Calculated properties

At the SevenNet-l3i5 (machine-learned potential) level, Ga5AlN5P (Cm) shows a softest optical mode frequency at q = 0 (negative if unstable) of 89.24 1/cm.
According to PBEsol, rutile HfO2 has an effective mass of electrons of 0.72 m_e.
According to SevenNet-l3i5 (machine-learned potential), CaSnHf2O6 (#38) has a softest optical mode frequency at q = 0 (negative if unstable) of 59.37 1/cm.
At the Tersoff (force field) level, ordered Ge0.7Si0.3 (#160) (biaxial ε∥ = +1.5%, (0001) plane) shows an atomic volume of 22 Å3/atom.
According to SevenNet-l3i5+D3(BJ) (machine-learned potential), Ge3As4 (#220) (biaxial ε∥ = -1.6%, (001) plane) (remark: without LO-TO splitting) has a highest Γ-point phonon frequency of 237 1/cm.
According to PBE, Pd3Ni3GeSi2 (#174) (biaxial ε∥ = +0.5%, (0001) plane) has a relative change in the (0001) interplanar spacing of -0.805 %.
According to PBEsol, HfZrN2 (P4/mmm) (+1% biaxial strain in the (100) plane) has a cell length c of 4.571 angstrom, a density of 10.55 g/cm^3, a mean NN distance of 2.264 angstrom, a minimum first-shell distance around N of 2.264 angstrom, a distance from N to its farthest first-shell neighbor of 2.285 angstrom and a relative change in the (100) interplanar spacing of -0.678 %.
At the PBE+D3(BJ) level, In2GaAlO6 (#187) shows a calculated energy band gap of 1.6 eV.
According to PBEsol, FeCoB2 (#11) has a unit-cell parameter a of 3.899 angstrom, a unit-cell parameter b of 3.034 angstrom, a cell length c of 5.511 angstrom, a density of 7.415 g/cm^3, a mean NN distance of 1.969 angstrom and a conventional unit-cell parameter β of 110.4 °.
According to PBEsol, Ti3Ta2NbC6 (#156) (biaxial ε∥ = +2.4%, (0001) plane) has an average DOS within approximately ±0.4 eV of the Fermi level of 0.299 states/eV per atom, a strain energy of 21.95 meV atom⁻¹ and an avg. in-plane stress (+ = tension) of 13.37 GPa.
According to GFN1-xTB (tight binding), a 2D sheet of Mo3S4Se2 (isotropic in-plane strain of -0.5%) has a calculated Eg (direct) of 1.445 eV.
According to MACE-MPA-0 (machine-learned potential), GeTiO3 (#38) (external pressure of 16 GPa) has an atomic volume of 11 Å3/atom.
According to RPBE, Hg2AsF (#160) has an atomic volume of 28 Å3/atom.
At the LDA level, Ag2YInS4 (#82) shows an atomic volume of 24 Å3/atom.
At the SevenNet-l3i5 (machine-learned potential) level, Sc2AlN3 (#146) shows an atomic volume of 13 Å3/atom.
At the PBE level, Li2Ag (#160) shows a formation energy from the elements of -0.1 eV per atom.
According to PBE, Li3Ga2 (R-3m) has a density of 3.438 g/cm^3, a mean NN distance of 2.685 angstrom, a unit-cell parameter a of 4.393 angstrom, a cell length c of 13.89 angstrom and an avg. NN distance at the Ga site (14 neighbors) of 2.895 angstrom. In experiments on it, a = 4.367, c = 13.896 Å (diffraction).
According to PBEsol, delta-HfN has an atomic volume of 11 Å3/atom. Measurements on HfN (Fm-3m) find a volume of 11.53 Å³/atom (diffraction).
According to WC, TiAl2 (Cmmm) has an average DOS within approximately ±0.2 eV of the Fermi level of 0.441 states/eV per atom.
At the r²SCAN level, bct Sn (#139) (remark: doubtful: it relaxed to a cell whose proportions differ from the given one's by over 8%) shows a bulk modulus K of 50 GPa. Experiment gives it a bulk modulus of 56.65 GPa (body-centered tetragonal, high-pressure phase, extrapolated to zero pressure, diamond anvil XRD).
According to mBJ, Sc2GeSiO7 (#8) (remark: doubtful) has a reciprocal of the direction-averaged inverse hole effective mass of 3.158 m_e.
At the PBE level, TaWMoAl (#216) shows a softest optical mode frequency at q = 0 (negative if unstable) of 98.97 1/cm.
According to r²SCAN, AgCd2AlTe4 (#25) has an atomic volume of 33 Å3/atom.
At the PET-OMat-S (machine-learned potential) level, SnPbSi14 (#111) shows an atomic volume of 22 Å3/atom.
At the MACE-MPA-0+D3(BJ) (machine-learned potential) level, TaNbN2 (Imm2) shows a softest optical mode frequency at q = 0 (negative if unstable) of 136.7 1/cm.
At the LDA level, AgCuO4 (#38) shows an average DOS within approximately ±0.2 eV of the Fermi level of 0.695 states/eV per atom.
At the PBE0@PBE level, HfSi5N8 (#82) (-0.8% strain applied along the [001] axis) shows a calculated energy band gap of 5.5 eV.
According to PET-OMat-S (machine-learned potential), Y2O2Se (#139) has an atomic volume of 18 Å3/atom.
At the r²SCAN level, SnGe4SeTe4 (#8) (+2% biaxial (010) strain at constant perpendicular cell length) shows an effective mass of electrons of 0.24 m_e.
At the PBE level, LaTiFe4Si4 (C2/m) (-1.5% uniaxial strain along [010]) shows an average DOS within approximately ±0.2 eV of the Fermi level of 0.971 states/eV per atom, a DOS spin polarization near EF of -22.14 %, a strain energy of 1.540 meV atom⁻¹ and a uniaxial tensile stress (negative in compression) of -2.248 GPa.
At the PBEsol level, zinc-blende InAs (+0.75% strain applied along the [111] axis) shows an atomic volume of 28 Å3/atom. As measured, unstrained InAs (F-43m) has a volume of 27.79 Å³/atom (diffraction).
At the PET-OMAD-S (machine-learned potential) level, Al2AsSb (R3m) shows a formation energy from the elements of -0.2 eV per atom.